Simulation summary

According to DFT-HSE06, Ag2Ga2Te3S (C2, #5) has a calculated band gap of 1.44 eV.
According to r2SCANh, LaAsTe (Pnma, #62) has a calculated band gap of 0.55 eV.
According to DFT-HSE06, Mg4HgSe5 (R3m) has a calculated band gap of 1.69 eV.
According to HSE06 with spin-orbit coupling, Bi2Ge3O9 (P63/m, #176) has a calculated band gap of 4.37 eV.
According to r2SCAN+D4, HfZrSeS5 (Pm, #6) has a calculated band gap of 1.30 eV.
At the DFT-HSE06 level, the magnesium cadmium telluride MgCd4Te5 (I-4m2, #119) shows a calculated band gap of 1.85 eV.
At the DFT-r2SCAN level, the cadmium arsenide CdAs2 (Pna21, #33) shows a calculated band gap of 1.21 eV. In experiments on CdAs2 (I4122), the band gap is 1.0 eV (approximate value, crystalline).
According to DD-r2SCANH with spin-orbit coupling, the silver zinc indium sulfide AgZn2InS4 (I-42m, #121) has a calculated band gap of 2.58 eV. In experiments on Ag0.5In0.5ZnS2 (alloy), the optical gap is 1.95 eV (solid solution of ZnS and AgInS2).
According to DFT-HSE06, the potassium titanium oxide K2Ti12O25 (P1, #1) has a calculated band gap of 4.48 eV.
According to DFT-HSE06, the lithium cadmium oxide Li2Cd2O3 (C2/m, #12) has a calculated band gap of 1.64 eV.
According to DFT-HSE06, the lead titanium oxide Pb7Ti3O20 (Cmmm, #65) has a calculated band gap of 1.91 eV.
According to DFT-HSE06, verbeekite (PdSe2) has a calculated band gap of 0.90 eV. As measured, PdSe2 (layered pentagonal, Pbca) has a band gap of 0.5 eV (optical transmission and reflection).
At the DFT-HSE06 level, the calcium titanium oxide Ca2TiO4 (Pbca, #61) shows a calculated band gap of 3.99 eV.
According to DFT-HSE06, the aluminum molybdenum oxide Al6MoO12 (R-3, #148) has a calculated band gap of 3.74 eV.
At the DFT-HSE06 level, SrGeSe2 (Pmc21, #26) shows a calculated band gap of 1.18 eV.
According to DFT-HSE06, Sr2MgGe2O7 (P-421m) has a calculated band gap of 5.50 eV.
At the HSEsol level, 2H-ZnS shows a calculated band gap of 3.37 eV. Experiment gives it a band gap of 3.91 eV (2H, 2 K, gap at Gamma).
At the GW (G0W0 from r2SCAN) level, BaTiN2 (P4/nmm) (start: r²SCAN) shows a calculated band gap of 1.87 eV.
At the DFT-r2SCAN level, Li8Mg intermetallic (R-3, #148) shows a calculated band gap of 0.00 eV.
According to r2SCAN0, Mg2SiO4 (Cmc21, #36) has a calculated band gap of 8.35 eV. Experimentally, Mg2SiO4 (forsterite, Pnma) has a band gap of 7.8 eV.
At the DFT-HSE06 level, zircon-type ScVO4 shows a calculated band gap of 4.17 eV. As measured, it has an optical gap of 3.49 eV (77 K, lowest band of the luminescence excitation spectrum).
At the DD-RSH-CAM with spin-orbit coupling level, the lead zirconium oxide PbZrO4 (P2/c, #13) shows a calculated band gap of 4.09 eV.
At the DFT-r2SCAN level, Pb2TiO(AsO4)2 (C2/c, #15) shows a calculated band gap of 2.71 eV.
According to DFT-HSE06, In6IrO12 (R-3) has a calculated band gap of 1.88 eV.
According to HSEsol, HgGaSbTe (I212121, #24) has a calculated band gap of 0.42 eV.
At the DD-r2SCANH with spin-orbit coupling level, the niobium oxide Nb2O5 (C2, #5) shows a calculated band gap of 3.56 eV. Measurements on Nb2O5 (phase not stated) find a band gap of 3.49 eV.
According to DD-r2SCANH with spin-orbit coupling, the potassium gallium telluride K3GaTe3 (P21/c, #14) has a calculated band gap of 3.08 eV.
At the DFT-HSE06 level, YCu3Se3 (R-3) shows a calculated band gap of 1.96 eV. Measurements on YCu3Se3 (trigonal, P-3) find a band gap of 0.88 eV (thermal gap from conductivity).
According to DFT-HSE06, AgV2O6 (P-1) has a calculated band gap of 1.63 eV.
At the DFT-r2SCAN level, the zirconium aluminum antimonide Zr5AlSb3 (P63/mcm, #193) shows a calculated band gap of 0.00 eV.
At the DFT-HSE06 level, Pb3(AsO4)2 (C2/c, #15) shows a calculated band gap of 4.29 eV.
According to DFT-HSE06, MgSb2Se4 (C2/m, #12) has a calculated band gap of 1.55 eV.